Benchmark for K2Zn4Mn2Si4O15 (Imm2)

Volume. Calculations give 13.71 Å³/atom with r2SCAN+U and 13.82 Å³/atom with HSE06 hybrid DFT. Measurements give 13.65 Å³/atom (diffraction).